First-principles data

According to DFT (r2SCAN), trigonal B<sub>2</sub>NP (space group No. 156) has an average volume per atom of 8.8 Å³ per atom. According to revPBE, cubic Rb<sub>4</sub>Br<sub>3</sub>F (space group No. 221) has an average volume per atom of 40.3 Å³ per atom. At the DFT-PBE level, rock-salt yttrium monosulfide shows an average volume per atom of 21.1 Å³ per atom. When it is measured, the volume is 20.65 Å³/atom (diffraction). At the r2SCAN+D4 level, 2H-SiC (space group P63mc) (-1.6% biaxial strain in the (11-20) plane) shows an average volume per atom of 10.0 Å³ per atom. Experimentally, unstrained SiC (P63mc) has a volume of 10.34 Å³/atom (diffraction). At the GFN1-xTB (tight binding) level, rock-salt PbSe (space group Fm-3m) (-2.4% biaxial strain in the (001) plane) shows an average volume per atom of 24.8 Å³ per atom. When unstrained PbSe (Fm-3m) is measured, the volume is 28.45 Å³/atom (120 K, diffraction). According to WC, tetragonal KAlGe (space group No. 129) has an average volume per atom of 25.2 Å³ per atom. At the DFT (LDA) level, ZnO (space group F-43m) shows an average volume per atom of 11.5 Å³ per atom. As measured, ZnO (P63mc) has a volume of 11.80 Å³/atom (diffraction). At the DFT-PBE level, zinc-blende ZnSe (at 1.5 gigapascals) shows an average volume per atom of 23.0 Å³ per atom. In experiments on ZnSe (F-43m) at ambient pressure, the volume is 22.76 Å³/atom (diffraction). At the DFT-PBEsol level, tetragonal PdAuSn (space group No. 139) shows an average volume per atom of 18.5 Å³ per atom. At the PET-OMat-S (machine-learned potential) level, zinc-blende AlP (space group F-43m) (+1% biaxial strain in the (001) plane) shows an average volume per atom of 21.1 Å³ per atom. At the DFT (r2SCAN) level, tetragonal LaRu<sub>2</sub>Si<sub>2</sub> (space group No. 139) shows an average volume per atom of 17.9 Å³ per atom. At the DFT-PBE level, CsCl-type AuZn (+1% axial strain in the [111] direction) shows an average volume per atom of 16.3 Å³ per atom. Experiment gives unstrained AuZn (Pm-3m) a volume of 16.23 Å³/atom (diffraction). According to optB88-vdW, beta′-CuZn has an average volume per atom of 13.3 Å³ per atom. In experiments on it, the volume is 12.77 Å³/atom (diffraction). According to PET-OMAD-S (machine-learned potential), hexagonal hafnium diboride (-1.6% axial strain in the [0001] direction) has an average volume per atom of 9.7 Å³ per atom. In the lab, unstrained HfB2 (P6/mmm) shows a volume of 9.90 Å³/atom (diffraction). According to DFT (r2SCAN), fluorite-type PtGa<sub>2</sub> (at 6 gigapascals) has an average volume per atom of 16.7 Å³ per atom. Experimentally, PtGa2 (Fm-3m) at ambient pressure has a volume of 17.21 Å³/atom (diffraction). According to PET-MAD-S 1.6 (machine-learned potential), antifluorite Mg2Sn (space group Fm-3m) (+3% biaxial strain in the (001) plane) has an average volume per atom of 26.7 Å³ per atom. In experiments on unstrained Mg2Sn (Fm-3m), the volume is 25.80 Å³/atom (diffraction). At the PET-MAD-S 1.6 (machine-learned potential) level, rock-salt magnesium oxide shows an average volume per atom of 9.3 Å³ per atom. In experiments on MgO (Fm-3m), the volume is 9.35 Å³/atom (300 K, diffraction). According to GFN1-xTB (tight binding), cubic boron arsenide (space group No. 216) (+3% isotropic strain within the (001) plane) has an average volume per atom of 13.6 Å³ per atom. Measurements on unstrained BAs (F-43m) find a volume of 13.63 Å³/atom (diffraction). At the revPBE+D3 level, AlSb (space group F-43m) shows an average volume per atom of 29.7 Å³ per atom. When it is measured, the volume is 28.86 Å³/atom (diffraction). According to DFT-PBE, AlB2-type NbB2 (space group P6/mmm) has an average volume per atom of 9.3 Å³ per atom. According to DFT (r2SCAN), rock-salt calcium oxide (at 4 gigapascals) has an average volume per atom of 13.5 Å³ per atom. In the lab, CaO (Fm-3m) at ambient pressure shows a volume of 13.92 Å³/atom (300 K, diffraction). According to PET-MAD-S 1.6 (machine-learned potential), rock-salt ScS (space group Fm-3m) has an average volume per atom of 17.7 Å³ per atom. In the lab, it shows a volume of 17.23 Å³/atom (diffraction). At the DFT-PBEsol level, tetragonal Ti<sub>2</sub>Ag (space group No. 139) shows an average volume per atom of 16.6 Å³ per atom. At the DFT (LDA) level, L12 Pt3Sn (space group Pm-3m) (at 9 GPa) shows an average volume per atom of 15.2 Å³ per atom. In experiments on Pt3Sn (Pm-3m) at ambient pressure, the volume is 16.00 Å³/atom (diffraction). At the SevenNet-l3i5 (machine-learned potential) level, Pt2Si (space group I4/mmm) (at 6 GPa) (remark: doubtful: this method may have relaxed the cell to another structure than the given one) shows an average volume per atom of 15.4 Å³ per atom. Measurements on Pt2Si (I4/mmm) at ambient pressure find a volume of 15.49 Å³/atom (diffraction). According to DFT-PBE, tetragonal HfZrC<sub>2</sub> (space group No. 123) has an average volume per atom of 12.7 Å³ per atom. At the DFT-PBE level, tetragonal Cu<sub>2</sub>MoRu (space group No. 123) shows an average volume per atom of 13.5 Å³ per atom. At the DFT-PBEsol level, xenotime yttrium phosphate (space group No. 141) shows an average volume per atom of 11.9 Å³ per atom. When it is measured, the volume is 11.87 Å³/atom (diffraction). According to PBE+rVV10L, hexagonal TaWMoP<sub>3</sub> (space group No. 174) has an average volume per atom of 14.9 Å³ per atom. At the TPSS level, SnSi3 (space group P-4m2) (-0.8% uniaxial strain along [100]) shows an average volume per atom of 23.6 Å³ per atom. At the PET-MAD-S 1.6 (machine-learned potential) level, tetragonal MgZn<sub>3</sub>Se<sub>4</sub> (space group No. 121) shows an average volume per atom of 23.6 Å³ per atom. At the PET-OMat-S (machine-learned potential) level, β-cobalt aluminide shows an average volume per atom of 11.6 Å³ per atom.